DFT (LDA) gives the (110) surface of TiMo3 (space group Fm-3m) (4.4 Å film) a calculated electronic band gap of 0.00 eV.

vdW-DF3-opt1 predicts that a (110)-oriented Mn4Nb5Ru surface (space group P4/mmm, #123) (film thickness 8.6 Å) has a calculated electronic band gap of 0.00 eV.

HSE12 gives a (100)-oriented BiO3V surface (space group Pnma, #62) (film thickness 5.6 Å) a calculated electronic band gap of 1.21 eV.

HSEsol+SOC gives PbCdSnTe3 (space group Imm2) a calculated electronic band gap of 0.00 eV.

hybrid DFT (HSE06) gives a slab model of the (100) surface of AsPSr2Zn (~14 Å thick, indexed on the ordered crystal's axes, outermost P replaced by Bi) a calculated electronic band gap of 0.00 eV.

HSE12s gives a (001)-oriented Al5Ga2N7 surface (space group C2/m, #12) (film thickness 12.8 Å) a calculated electronic band gap of 2.99 eV.

DFT-PBEsol gives a (010)-oriented thallium trifluoride surface (space group Pnma, #62) (film thickness 10.6 Å) a calculated electronic band gap of 1.88 eV.

BEEF-vdW predicts that a (010)-oriented Cd3K2P4Sn surface (space group Cm, #8) (film thickness 6.4 Å) has a calculated electronic band gap of 0.00 eV.

AM05 gives Cs2GeF2Cl4 (space group I4/mmm) a calculated electronic band gap of 3.32 eV.

LDA (VWN) gives a slab model of the (001) surface of Ag4Au (thickness ≈ 10 Å, indexed as {100} in the underlying cubic cell, Li substituted for the outermost Ag) a calculated electronic band gap of 0.00 eV.

DFT (r2SCAN) gives a (010)-oriented PSc3Te surface (space group P2_1/m, #11) (film thickness 3.9 Å) a calculated electronic band gap of 0.00 eV.

DFT-PBEsol gives CoLaSb2 (space group P4/nmm, #129) a calculated electronic band gap of 0.00 eV.

r2SCAN+rVV10 gives Ag2Ba4O (space group P2_1/m, #11) a calculated electronic band gap of 0.00 eV.

DFT (r2SCAN) predicts that a (101)-oriented ditungsten boride surface (space group I4/mcm, #140) (film thickness 9.0 Å) has a calculated electronic band gap of 0.00 eV. When bulk W2B (I4/mcm) is measured, the band gap is 0 eV (a metal, no gap).

hybrid DFT (HSE06) gives MnNi4Pd (space group P-1, #2) a calculated electronic band gap of 0.00 eV.

r2SCAN+D3(BJ) predicts that Sc4SiZn3 (space group R-3m, #166) has a calculated electronic band gap of 0.00 eV.

hybrid DFT (HSE06) predicts that a (311)-oriented L12 Ir3Ti surface (film thickness 3.5 Å) has a calculated electronic band gap of 0.00 eV.

RS-DDH predicts that CdTe4Zn3 (space group Pmm2, #25) has a calculated electronic band gap of 1.70 eV.

hybrid DFT (HSE06) gives silicon dioxide (space group P6_322, #182) a calculated electronic band gap of 7.32 eV. Measurements on SiO2 (amorphous, fused silica) find a band gap of 9.0 eV (298 K).

optB88-vdW predicts that BiHSrZn (space group P3m1, #156) has a calculated electronic band gap of 0.45 eV.

MN15 predicts that GeMgPb2SSe3 (space group Pmm2, #25) has a calculated electronic band gap of 2.12 eV.

DFT (r2SCAN) predicts that BaPtTe (space group P63/mmc) has a calculated electronic band gap of 0.00 eV.

hybrid DFT (HSE06) gives ErRu2Sn (space group I4/mmm, #139) a calculated electronic band gap of 0.00 eV.

DFT (r2SCAN) predicts that Hg4STe3 (space group Cm, #8) has a calculated electronic band gap of 0.00 eV.